First-principles data

1T-HfS2 (P-3m1) by CHGNet 0.3.0+D3(BJ) (machine-learned potential) => lowest zone-center optical phonon frequency (negative if imaginary) 142.6 cm⁻¹
GeSnO4 (Cmmm) by LDA => V/N 10 Å³/atom
trigonal Ge2Ga2Te5 (#164) by rev-vdW-DF2 => heat of formation -0.1 eV per atom
cubic lead selenide (PbSe) (#225), in the unit cell of BaSe by PBE => vL (polycrystal) 2.346 km s⁻¹, polycrystalline transverse sound velocity 1.549 km s⁻¹, Debye temperature ΘD from the average sound velocity 151.2 K; vs observed: unstrained PbSe (NaCl type, Fm-3m): longitudinal speed of sound 3220 m/s, transverse speed of sound 1760 m/s; unstrained PbSe (cubic, Fm-3m): Debye temperature 138 K (single crystal)
D022 TaAl3 (I4/mmm) by r²SCAN => compression modulus 143 GPa
cubic LiAgGa2 intermetallic (#225) by SevenNet-l3i5 (machine-learned potential) (remark: without LO-TO splitting) => highest Γ-point phonon frequency 238 cm⁻¹
NaLiSiH6 (F-43m), +1% uniaxial strain along [111], other dimensions held by PBEsol+D3(BJ) => lowest zone-center optical phonon frequency (negative if imaginary) -194.1 cm⁻¹
monoclinic Na4RuPtSb4 (sodium ruthenium platinum antimonide) (#12), +2.25% strain applied along the [010] axis by MACE-MPA-0 (machine-learned potential) => V/N 26 Å³/atom
MoSnS4 (Cmmm) by rSCAN => DOS within ~0.2 eV of EF 0.453 states/eV per atom
calcite-type AlBO3 (R-3c) by PBEsol+U => directionally averaged hole effective mass (harmonic mean) 1.264 mₑ
Cd3SSeTe (P3m1) by PET-OMat-S (machine-learned potential) => V/N 31 Å³/atom
tetragonal NaScTi2O6 (sodium scandium titanium oxide) (#121) by BLYP => electron effective mass m* 1.27 mₑ
chalcopyrite CuGaSe2 (I-42d), -0.8% biaxial strain in the (001) plane by LDA => energy relative to the unstrained structure 0.786 meV/atom, direction-averaged in-plane stress σip (positive for tension) -0.750 GPa
NaMgSb (P4/nmm) by PBE => compression modulus 27 GPa
Zr2SnPtSe8 (zirconium tin platinum selenide), 2D slab, uniaxial strain of +1.6% parallel to the shortest primitive vector, no Poisson relaxation by LDA => energy relative to the unstrained structure 1.239 meV/atom, uniaxial stress as force per unit width (positive for tension) 0.747 N/m
CdI2-type iron(II) bromide, -0.5% strain applied along the [11-20] axis by rev-vdW-DF2 => cell parameter a 3.673 Å, c-axis length 6.222 Å, calculated density 4.942 g/cc, mean NN distance 2.599 Å, minimum first-shell coordination distance d_min of Br 2.599 Å, longest Br bond length in the first coordination shell 2.604 Å; vs observed: unstrained FeBr2 (CdI2 type, P-3m1): a = 3.772 Å; unstrained FeBr2 (P-3m1): density 4.64 g/cm³ (298 K)
hexagonal CrFeB4 (chromium iron boride) (#187), +1% strain applied along the [1-100] axis by PET-OMat-S (machine-learned potential) => V/N 8 Å³/atom
monoclinic ordered GeS0.125Se0.5Te0.375 (#6), +1.5% strain applied along the [010] axis by rVV10 => theoretical bandgap energy 0.5 eV
Ca2ZrTiO6 (P4/mmm) by PW91 => directionally averaged hole effective mass (harmonic mean) 1.443 mₑ
orthorhombic Ga2BAs3 (#44) by HSE06@PBE => theoretical min. direct gap 1.296 eV
monoclinic ordered Hf0.25Ti0.75O2 (#12) by SCAN (remark: doubtful: it includes the strain energy of another functional's geometry) => heat of formation -3.5 eV per atom
Ag (Im-3m) by GFN1-xTB (tight binding) => elastic stiffness c11 98.89 GPa, elastic stiffness c12 116.0 GPa, elastic stiffness c44 44.04 GPa
sinoite (disilicon dinitride oxide), +2% (100) biaxial strain, out-of-plane dimension fixed by PBEsol => static dielectric constant ε0 6; vs observed: unstrained Si2N2O (Cmc21): static permittivity 4.8 (ceramic, at 10 GHz)
hexagonal Ta3Co3Ge2Si (#174) by SevenNet-0 (machine-learned potential) (remark: without LO-TO splitting) => highest Γ-point phonon frequency 336 cm⁻¹
rutile iridium oxide by PBEsol => elastic stiffness c33 666.9 GPa, elastic stiffness c44 110.5 GPa, νH 0.347
monoclinic ordered Si0.5Ge0.5 (#8), (001) plane strained biaxially by +1.2% by PBEsol => longest Ge bond length in the first coordination shell 2.474 Å, (001) out-of-plane strain -0.752 %
hexagonal indium phosphide (InP) (#187) by PBEsol => V/N 21 Å³/atom; vs observed: InP (F-43m): volume 25.41 Å³/atom (diffraction)
orthorhombic SrYCo4C4 (strontium yttrium cobalt carbide) (#22), (001) plane strained biaxially by -2% by PBE => DOS within ~0.2 eV of EF 0.697 states/eV per atom
monoclinic Ti2V2Si3Pd (#6), -1% strain applied along the [001] axis by r²SCAN => cell parameter a 5.140 Å, unit-cell parameter b 3.615 Å, c-axis length 6.265 Å, calculated density 5.550 g/cc, mean NN distance 2.461 Å, minimum first-shell coordination distance d_min of Pd 2.357 Å
trigonal ordered Sr0.5Ca0.5Sb2O6 (#162) by PBEsol => theoretical min. direct gap 2.991 eV
WMoTe4 (Pmn21), +1% biaxial strain in the (001) plane by optB88-vdW (remark: doubtful: the cells may differ in a second way, such as a distortion that only some of them made, so their differences needn't come from the stated change) => DOS within ~0.4 eV of EF 0.339 states/eV per atom
tetragonal Ca2SnPbO6 (calcium tin lead oxide) (#123) by TPSS => heat of formation -1.9 eV per atom